Computed values

Q: What does DFT (r2SCAN) give for ordered Hf0.25Zr0.25Ti0.5Ge0.5Si1.5 (C2)?
A: The mean atomic volume is 16 A^3/atom.

Q: What does MACE-MPA-0 (machine-learned potential) give for GaScP2 (P4/mmm)?
A: The mean atomic volume is 18 A^3/atom.

Q: What does MACE-MPA-0 (machine-learned potential) give for LaCuOS (P4/nmm)?
A: The mean atomic volume is 17 A^3/atom.
As measured, it has a volume of 17.00 Å³/atom (diffraction).

Task: estimate the PET-OMAD-S+D3(BJ) (machine-learned potential) result for HfS3 (P21/m).
Answer: mean atomic volume 19 A^3/atom

Q: What does DFT-PBE give for WFe2Al (Fm-3m) (remark: not the ground state)?
A: The mean atomic volume is 13 A^3/atom.

Task: estimate the PET-OMAD-S (machine-learned potential) result for AlGaSb2 (P3m1).
Answer: mean atomic volume 29 A^3/atom

Task: estimate the rigid-ion Morse (force field) result for pseudobrookite-type MgTi2O5.
Answer: mean atomic volume 12 A^3/atom
Measurements on MgTi2O5 (Cmcm) find a volume of 11.37 Å³/atom (diffraction).

Task: estimate the rVV10 result for ThSe3 (P21/m).
Answer: mean atomic volume 30 A^3/atom